Computed values

Crystal, Symmetry, System, Functional, Remark, Result, lab value
L12 FeNi3, #221, -, MACE-MPA-0 (machine-learned potential), -, K_0 212 GPa, -
trigonal ordered Hg0.5Zn0.5S, #156, -, PET-OMat-S+D3(BJ) (machine-learned potential), -, cell volume per atom 22.5 A^3/atom, -
tetragonal Ba2ZrSnO6, #123, +1% biaxial strain in the (001) plane, rigid-ion Morse (force field), without LO-TO splitting, highest-frequency Γ mode without LO–TO splitting 790 cm⁻¹, -
CdZn3Se4, P-43m, +1.6% biaxial strain in the (001) plane, HSE06@PBE, -, computed E_gap 1.90 eV, "CdZn3Se4 (alloy, F-43m): band gap 2.46 eV (film, 15 K, photoluminescence)"
rhombohedral IrCu5, #166, at 3 GPa, optB86b-vdW, -, electronic density of states near the Fermi level (within about 0.2 eV) 0.591 states/eV per atom, -
trigonal Hf4Al2CN, #164, +1.5% biaxial strain in the (0001) plane, PBEsol+SOC, -, electronic density of states near the Fermi level (within about 0.2 eV) 0.347 states/eV per atom, -
elpasolite Cs2NaYF6, Fm-3m, -, PET-OMat-S (machine-learned potential), -, longitudinal wave speed c_L in a polycrystal 3.552 km s⁻¹; S-wave velocity of the polycrystalline material 1.982 km s⁻¹; Debye temperature derived from elastic moduli 244.5 K, -
rhombohedral InBP2, #160, -, PET-OMAD-S (machine-learned potential), -, G_Hill 44.07 GPa; isotropic Young's modulus in the Voigt–Reuss–Hill (VRH) scheme 113.3 GPa; stiffness matrix element C11 125.3 GPa; stiffness matrix element C12 50.58 GPa; stiffness matrix element C13 61.09 GPa; stiffness matrix element C33 229.7 GPa, -
monoclinic Ge4SSe2Te, #6, -, rev-vdW-DF2, -, cell volume per atom 24.1 A^3/atom, -
Zr, Ibam, -, EAM (force field), doubtful: it relaxed to a cell whose proportions differ from the given one's by over 8%, cell volume per atom 23.8 A^3/atom, Zr (Im-3m): volume 23.72 Å³/atom (diffraction)
orthorhombic Co3Pt3Al2, #69, spins alternating (001) planes, WC, -, total magnetic moment per atom 0.00 μB/atom, -
Hg6ZnSeTe6, R3m, -, PBE+D3(BJ), doubtful: it includes the strain energy of another functional's geometry, heat of formation -0.10 eV atom⁻¹, -
orthorhombic CuInSn2O6, #38, -, SevenNet-0 (machine-learned potential), -, minimum optical phonon frequency ω_min at the Γ point (imaginary modes negative) -86.10 cm⁻¹, -
tetragonal ordered GaAs0.5Sb0.5, #115, -, PET-OMat-S (machine-learned potential), -, heat of formation -0.21 eV atom⁻¹, -
Sr3ZnFe2O6, P4/mmm, -, DFT (PBE), -, cell volume per atom 13.9 A^3/atom, -
monoclinic BaSn3O4, #8, on the lattice of PbSn3O4, DFT (LDA), -, computed E_gap 0.77 eV, -
tetragonal SrC2, -, -, HSE06@PBE, -, computed E_gap 2.93 eV, -
monoclinic W3MoS4Te4, #6, +2% uniaxial strain along [010], PBE+D3(BJ), -, cell volume per atom 21.5 A^3/atom, -
BaCaAsI, Pmm2, on the lattice of BaCaPI, DFT (PBEsol), -, m_e* 0.32 m0, -
rock salt CaS, -, at 1.5 GPa, HSE06@PBE, -, computed min. direct gap 4.438 eV, "CaS (NaCl structure, Fm-3m) at ambient pressure: smallest direct gap 5.34 eV (2 K, at X)"
orthorhombic ZrNbMn, #74, +1.6% uniaxial strain along [001], SevenNet-0 (machine-learned potential), doubtful: it relaxed to a cell whose proportions differ from the given one's by over 8%, elastic strain energy 0.548 meV per atom; uniaxial stress σ (positive in tension) 0.610 GPa, -
tetragonal Mn2FeNi, #123, -, DFT (PBE), -, electronic density of states at the Fermi level N(E_F) 0.930 states/eV per atom; Fermi-surface average of v_F 2.463 10⁵ m/s; electron spin polarization in an energy window around E_F 25.82 %; maximum local spin moment 2.852 μB, -
Sc5InN6, P2/m, +2% uniaxial strain along [010], MACE-MPA-0 (machine-learned potential), -, elastic strain energy 5.071 meV per atom; uniaxial stress σ (positive in tension) 6.850 GPa, -
HfMoCN, P3m1, -, PW91, doubtful: it includes the strain energy of another functional's geometry, heat of formation -0.61 eV atom⁻¹, -